Calculated properties

We ran TASK on rhombohedral As2 Ga5 P2 Sb1 (R3m, no. 160) and found that its theoretical minimum direct band gap is 0.651 eV. When rhombohedral manganese silver oxide Mn<sub>3</sub>Ag<sub>3</sub>O<sub>4</sub> (R-3m, no. 166) is calculated with PET-OMat-S (machine-learned potential) (remark: not the ground state), the minimum optical phonon frequency ω<sub>min</sub> at the Γ point (imaginary modes negative) is -26.32 cm-1. When trigonal cadmium(II) selenide (P3<sub>2</sub>21, no. 154) (on the lattice of HgSe) is calculated with DFT (LDA), the highest Γ-point phonon frequency of the simulation cell is 214.7 cm-1. When orthorhombic aluminium antimonate (Cmcm, no. 63) is calculated with GW (G0W0 from HSE06), the theoretical bandgap is 4.32 eV. When tetragonal Ag1 B1 O4 Si1 (I-4, no. 82) is calculated with MS-PBEl, the ΔE<sub>f</sub> is -1.97 eV per atom. When rhombohedral silver titanium chloride Ag<sub>2</sub>TiCl<sub>6</sub> (R-3, no. 148) is calculated with DFT-PBEsol, the theoretical bandgap is 1.34 eV. We ran DFT-PBEsol on monoclinic zirconium titanium vanadium arsenide Zr<sub>4</sub>TiV<sub>3</sub>As<sub>4</sub> (C2/m, no. 12) and found that its ΔE<sub>f</sub> is -0.96 eV per atom. When BaAl2 (Fd-3m) is calculated with DFT-PBEsol, the electron-phonon coupling constant λ is 0.572 and the electron MFP at 300 K is 5.765 nm. When rhombohedral scandium lead titanium oxide Sc<sub>2</sub>PbTiO<sub>6</sub> (R3, no. 146) is calculated with DFT-r2SCAN, the ΔE<sub>f</sub> is -3.11 eV per atom. When K2SnMg2Te4 (C2/m) is calculated with DFT-PBEsol, the total (electronic + ionic) dielectric constant is 25.1. We ran OFR2 on tetragonal CaPtAl intermetallic (P4/nmm, no. 129) and found that its theoretical bandgap is 0.00 eV. We ran PET-OMAD-S (machine-learned potential) on orthorhombic NbW<sub>3</sub> intermetallic (Immm, no. 71) and found that its atomic volume is 16.1 Å³ per atom. When tetragonal CoPb<sub>2</sub> intermetallic (I4/mcm, no. 140) is calculated with PET-OMat-S (machine-learned potential), the elastic tensor component C<sub>44</sub> is 17.54 GPa, the highest Γ-point phonon frequency of the simulation cell is 126.0 cm-1, the Poisson's ratio (Voigt–Reuss–Hill average) is 0.298, the longitudinal sound speed in the polycrystalline material is 2.550 km/s, the isotropic aggregate V<sub>S</sub> is 1.369 km/s and the θ<sub>D</sub> from elastic constants is 162.9 K. When tetragonal Ba<sub>2</sub>ZnCu intermetallic (P4/mmm, no. 123) (on the lattice of Ba2AuCu) is calculated with r²SCAN+D3(BJ), the density of electronic states g(E) within roughly 0.2 eV on either side of the Fermi level is 1.062 states/eV per atom. We ran DFT-PBEsol on Sr2WCO6 (P-1) (remark: without LO-TO splitting) and found that its highest-frequency Γ mode without LO–TO splitting is 777 cm-1. We ran MACE-MPA-0 (machine-learned potential) on rhombohedral magnesium aluminum gallium oxide Mg<sub>3</sub>AlGaO<sub>6</sub> (R3m, no. 160) and found that its atomic volume is 11.3 Å³ per atom. We ran DFT-HSE06 on cubic CaLaAgGa intermetallic (F-43m, no. 216) and found that its elastic tensor component C<sub>44</sub> is 32.79 GPa, its Poisson's ratio (Voigt–Reuss–Hill average) is 0.285, its longitudinal sound speed in the polycrystalline material is 3.783 km/s, its isotropic aggregate V<sub>S</sub> is 2.074 km/s and its θ<sub>D</sub> from elastic constants is 230.7 K. We ran r²SCANh on trigonal francium cesium silver telluride FrCsAg<sub>2</sub>Te<sub>2</sub> (P-3m1, no. 164) and found that its theoretical bandgap is 1.40 eV. We ran DFT-HSE06 on hexagonal CaCu<sub>2</sub>Au<sub>3</sub> intermetallic (P6/mmm, no. 191) (on the lattice of CaCu2Zn3) and found that its density of electronic states g(E) within roughly 0.2 eV on either side of the Fermi level is 0.241 states/eV per atom. When tetragonal MgNb<sub>2</sub>Ti intermetallic (P4/mmm, no. 123) (on the lattice of MgZr2Ti) is calculated with DFT-PBEsol (remark: without LO-TO splitting), the highest-frequency Γ mode without LO–TO splitting is 247 cm-1. We ran DFT (LDA) on trigonal scandium nitride Sc<sub>3</sub>N<sub>2</sub> (P-3m1, no. 164) and found that its ΔE<sub>f</sub> is -1.92 eV per atom. When rhombohedral Ca1 Mn1 O6 Si2 (R-3, no. 148) (-1% uniaxial strain along [11-20]) is calculated with DFT-PBEsol, the magnetic moment per atom is 0.50 μB/atom. When hexagonal zirconium niobium nitride Zr<sub>5</sub>NbN<sub>6</sub> (P-6m2, no. 187) is calculated with DFT-r2SCAN, the atomic volume is 11.8 Å³ per atom. When trigonal B2 N1 P1 (P3m1, no. 156) (+1% biaxial strain in the (10-10) plane) is calculated with HSEsol, the theoretical minimum direct band gap is 1.706 eV, the E<sub>strain</sub> is 3.305 meV/atom and the average in-plane normal stress (+ tensile, − compressive) is 6.183 GPa. We ran DFT (LDA) on CaF2-type cobalt disilicide (-2% uniaxial strain along [111]) and found that its atomic volume is 12.1 Å³ per atom. In experiments on unstrained CoSi2 (Fm-3m), the volume is 12.87 Å³/atom (diffraction). We ran GAM on tetragonal Bi1 Br1 Ca4 Te2 (I4/mmm, no. 139) and found that its elastic tensor component C<sub>33</sub> is 42.31 GPa, its elastic tensor component C<sub>44</sub> is 15.75 GPa, its Poisson's ratio (Voigt–Reuss–Hill average) is 0.235, its longitudinal sound speed in the polycrystalline material is 3.486 km/s, its isotropic aggregate V<sub>S</sub> is 2.052 km/s and its θ<sub>D</sub> from elastic constants is 208.0 K. When orthorhombic vanadium titanium tungsten sulfide V<sub>2</sub>TiWS<sub>8</sub> (Pmm2, no. 25) is calculated with HSE06+D3(BJ), the density of electronic states g(E) within roughly 0.4 eV on either side of the Fermi level is 0.142 states/eV per atom, the electron spin polarization in an energy window around E<sub>F</sub> is 26.24 % and the largest single-site spin moment (m<sub>max</sub>) is 0.929 Bohr magnetons. We ran MACE-MPA-0 (machine-learned potential) on monoclinic calcium cadmium zinc oxide Ca<sub>2</sub>Cd<sub>3</sub>ZnO<sub>6</sub> (C2, no. 5) and found that its B<sub>0</sub> is 73 GPa. When cubic MnRu<sub>2</sub>Bi intermetallic (Fm-3m, no. 225) (on the lattice of MnRu2Sb) is calculated with optB86b-vdW+SOC, the magnetic moment per atom is 1.01 μB/atom. When monoclinic MnFePt<sub>2</sub>Ni<sub>8</sub> intermetallic (C2/m, no. 12) is calculated with DFT (LDA), the density of electronic states g(E) within roughly 0.4 eV on either side of the Fermi level is 1.290 states/eV per atom, the electron spin polarization in an energy window around E<sub>F</sub> is -32.89 % and the largest single-site spin moment (m<sub>max</sub>) is 3.152 Bohr magnetons. When Ba2ZnAl7 (P-4m2) is calculated with OFR2, the atomic volume is 22.8 Å³ per atom. We ran DFT-PBEsol on tetragonal Ge1 O4 Ti1 (I-4m2, no. 119) (-1.2% biaxial strain in the (001) plane) (remark: doubtful) and found that its phonon thermal conductivity κ<sub>ph</sub> in the plane normal to c at 300 K is 22.92 W m-1 K-1 and its average lattice thermal conductivity of the isotopically pure crystal at 300 K is 20.05 W m-1 K-1.